Formula & Symmetry & System & experiment & Theory & Remark & Result \\
\hline
B4 MgSe & - & - & - & MACE-MPA-0+D3(BJ) (machine-learned potential) & - & average volume per atom 26.1 Å3/atom \\
trigonal SnReS4 & P3m1 & under 1 GPa pressure & - & rev-vdW-DF2 & - & ΔV/V -2.595 % \\
KBiO2 & R-3m & - & - & DFT (PBE) & - & wavenumber of the lowest-lying optical phonon at the Brillouin zone centre (negative if imaginary) -67.11 cm^-1; orientationally averaged electronic relative permittivity ε_r,∞ 5.350; directionally averaged long-wavelength refractive index 2.313 \\
GaS & - & 2D sheet & - & r²SCAN+D3(BJ) & - & electron affinity 3.69 eV \\
tetragonal Ga2PC2 & I4/mmm & - & - & DFT-LDA & - & mean density of states in a window of roughly ±0.2 eV centred on E_F 0.357 states/eV per atom \\
tetragonal PbTiO3 & P4mm & ε_biax = +1% in the (001) plane, all other strains zero & - & SCAN & - & calculated minimum direct energy gap 3.034 eV \\
tetragonal LiSr4Mg & I422 & - & - & DFT (PBEsol) & - & heat of formation 0.00 eV per atom \\
tetragonal Cs2Pb2Cl3Br3 & P-4m2 & under 2 GPa pressure & CsPbBr1.5Cl1.5 (alloy, Pnma) at ambient pressure: band gap 2.72 eV & HSE06 hybrid DFT & - & calculated minimum direct energy gap 1.978 eV \\
Ba2Hf2P3Br3 & P-6m2 & on the lattice of Ba2Hf2P3Cl3 & - & DFT (PBEsol) & - & mean density of states in a window of roughly ±0.2 eV centred on E_F 0.273 states/eV per atom \\
W2MoSi6 & C222 & -1% biaxial strain in the (001) plane & - & PET-OMat-S (machine-learned potential) & - & strain energy per atom 3.034 meV per atom; average in-plane normal stress (+ tensile, − compressive) -3.678 GPa \\
cubic V6NiSi & Pm-3 & - & - & MACE-MPA-0 (machine-learned potential) & - & heat of formation -0.30 eV per atom \\
CsCl-type RuSi & Pm-3m & - & - & PET-OMat-S (machine-learned potential) & - & average volume per atom 12.7 Å3/atom \\
hexagonal PbSe & P6_3/mmc & - & - & GFN1-xTB (tight binding) & - & E − E(Cmcm) 57.02 meV per atom \\
tetragonal TiTaRuCo & P4mm & +3% (110) biaxial strain & - & DFT (PBE) & doubtful & net magnetization 0.40 μB per atom \\
SnSi3O8 & R3m & at 1.5 GPa & - & HSE06@PBE & - & calculated minimum direct energy gap 5.017 eV \\
orthorhombic CdSnO2 & Cmc2_1 & - & - & DFT-LDA & doubtful: the gap is so narrow that the bands may be inverted & conduction-band effective mass 0.25 mₑ \\
tetragonal InPS4 & I-4 & under 4 GPa pressure & InPS4 (I-4) at ambient pressure: volume 23.87 Å³/atom (diffraction) & DFT (PBE) & - & average volume per atom 22.3 Å3/atom \\
tausonite (SrTiO3) & - & under uniaxial strain of +0.8% in the [111] direction & - & DFT (PBEsol) & - & strain energy per atom 0.634 meV per atom; axial stress under uniaxial loading (tensile positive) 2.264 GPa \\
orthorhombic Eu2Zn3Ge & Pmc2_1 & - & - & PBE+U & - & maximum local spin moment 6.740 μ_B \\
tetragonal LuSH & P4/nmm & - & - & r²SCAN+rVV10 & - & elastic Debye temperature θ_D 391.9 K \\
CoAl & Pmm2 & -0.75% uniaxial strain along [001] & - & DFT (PBE) & - & net magnetization 0.40 μB per atom \\
tetragonal SrNi2As2 & I4/mmm & - & - & SevenNet-0 (machine-learned potential) & - & average volume per atom 18.0 Å3/atom \\
PbO & - & sheet & - & DFT (PBE) & - & E_vac − E_VBM 4.59 eV \\
hexagonal TiSiC2 & P6_3mc & - & - & DFT (PBE) & - & conduction-band effective mass 0.36 mₑ \\
trigonal Pb6S5Se & P-3m1 & - & - & DFT-LDA & doubtful & conduction-band effective mass 0.13 mₑ \\
orthorhombic CsCuO2 & Cmcm & - & - & r2SCAN meta-GGA & doubtful & orientationally averaged effective hole mass (harmonic average) 3.764 mₑ \\
monoclinic In2Al2BAs5 & Cm & - & - & DFT (PBEsol) & - & shortest As–X distance (X in the first shell) 2.078 Å; largest As–ligand distance in the first coordination shell 2.635 Å \\
ordered GeS0.5Se0.5 & - & 2D sheet & - & DFT (PBE) & - & electron affinity 3.34 eV \\
monoclinic Mg2CdZnO4 & Pm & under +3.38% shear between [001] and [010] & - & mBJ & - & conduction-band effective mass 0.40 mₑ \\
trigonal CaCdPt5Zn5 & P3m1 & same cell size and shape as CaCdNi5Zn5 & - & DFT (PBEsol) & - & average nearest-neighbour interatomic distance 2.492 Å; average Pt-site bond length (first coordination sphere) 2.501 Å \\
GaAl3P2Sb2 & P-4m2 & +1% biaxial strain in the (001) plane & - & DFT (PBE) & - & unit-cell edge length a 4.193 Å; lattice parameter c 11.53 Å; ρ_calc 3.737 g/cm^3; average nearest-neighbour interatomic distance 2.521 Å; shortest Al–X distance (X in the first shell) 2.447 Å; largest Al–ligand distance in the first coordination shell 2.650 Å \\
Zn2SSe & P3m1 & +3% biaxial strain in the (11-20) plane, other dimensions held & - & GLLB-SC & - & calculated band gap 2.10 eV \\